Simulation summary

* Al2SeS4 (I4/m): r²SCAN+rVV10 average volume per atom 21.3 Å³/atom
* YTi2O5F (Cm): r2SCAN average volume per atom 12.4 Å³/atom
* beta-erbium dihydride (Fm-3m): r2SCAN average volume per atom 11.0 Å³/atom; vs experiment: volume 11.20 Å³/atom (diffraction)
* La2MgZrO6 (C2/m): r2SCAN average volume per atom 13.2 Å³/atom
* TlAl3B4O12 (R32): r2SCAN average volume per atom 8.9 Å³/atom
* AuPt2La4 (C2/c): r2SCAN average volume per atom 28.6 Å³/atom
* La2BI2 (P-3m1): PBE average volume per atom 37.0 Å³/atom
* CsYTe2 (P3m1): r²SCAN+rVV10 average volume per atom 38.9 Å³/atom
* BeNiLiSi (F-43m): r2SCAN average volume per atom 10.1 Å³/atom
* Hf4LiCs3S10 (Cm): r²SCAN+rVV10 average volume per atom 27.4 Å³/atom
* Sn2SiN4 (Fd-3m): HSE06 average volume per atom 11.2 Å³/atom
* MoCrZnO4 (Imma): r²SCAN+U average volume per atom 11.2 Å³/atom
* NiPo2 (P-3m1): r²SCAN+rVV10 average volume per atom 25.2 Å³/atom
* Pt7Ag (Fm-3m): r2SCAN average volume per atom 15.4 Å³/atom
* HfCuTlSe3 (Cmcm): HSE06 average volume per atom 24.2 Å³/atom
* Ta4NiSi (P4/mcc): r2SCAN average volume per atom 15.8 Å³/atom